[r²SCAN+rVV10] ZrTi (space group Pm-3m), (110) surface: work function Φ = 4.2 eV
[DFT-HSE06] Mg₂V₂O₇ (magnesium vanadium oxide) (space group C2/c, #15): HSE06 bulk modulus = 68 GPa, shear modulus (HSE06) = 37 GPa, elastic modulus E at the HSE06 level = 94 GPa
[derived from a search for surface states (r²SCAN)] Al1 Si1 Te1 (space group R3̄m, #166): surface-to-bulk band gap ratio (semilocal DFT) = 100 %
[a Pourbaix diagram (r²SCAN, with tabulated energies of ions and oxides)] As1 Si1 Ta1 (space group P4/nmm, #129), pH: 7: aqueous decomposition free energy ΔG_pbx at 0 V and pH 7 = 2.14 eV per atom, fraction of atoms, not counting oxygen and hydrogen, that pass into solution or the gas phase at pH 7 and a potential of 0 V = 33 %, Pilling–Bedworth ratio for the O-containing solids formed at pH 7 and 0 V = 0.9
[r²SCAN+rVV10] Al₂S₃ (aluminum sulfide) (space group Cc, #9), non-spin-polarized: density ρ = 2.33 g/cc, cohesive energy (E_coh) = 4.58 eV per atom; vs experiment: Al2S3 (P61): cohesive energy = 4.59 eV per atom (heats of formation); Al2S3 (wurtzite, P63mc): density = 2.55 g/cm³
[DFT-r2SCAN] F48 Na8 Ni8 Sc1 Tl7(101̄1) slab (space group P312, #149): surface energy γ = 0.5 J/m2
[r²SCAN+U] Li3Ti2V3O10 (space group C2/m), element: O: O vacancy formation energy E_vac at the surface = 5.40 eV
[DFT-HSE06] AgGaO₂ (silver gallium oxide) (space group Pna2₁, #33): calculated minimum vertical gap between the valence and conduction bands = 1.93 eV, calculated E_g (with SOC) = 1.75 eV; vs experiment: band gap = 2.18 eV (β, cristobalite structure)
[r²SCAN+rVV10] Ag1 Cd1 Cu1 Si1 Te4(001) slab (space group I4̄, #82): surface energy γ = 0.5 J/m2
[HSE06, as a correction to r²SCAN+rVV10] Sr₅V₃O₁₃ (strontium vanadium oxide) (space group P6₃/m, #176), (101̄1) surface plane (remark: a learned potential puts a cut that couldn't be used 0.10 J/m² lower): ionization potential from the HSE06 hybrid functional = 7.00 eV, E_vac − E_CBM (HSE06, most stable face) = 3.53 eV
[RPA, on RPBE's structures] LaPd₂Al₃ intermetallic (space group P6/mmm, #191), (0001) surface plane, sites: 1: ΔE_H* (RPA) = -0.53 eV
[the study of doping limits (r²SCAN+rVV10, against HSE06's band edges)] ScInSe3 (space group Cmc21): E_C − E_F at the n-type doping limit = -0.29 eV, E_F − E_V at the p-type doping limit = 0.25 eV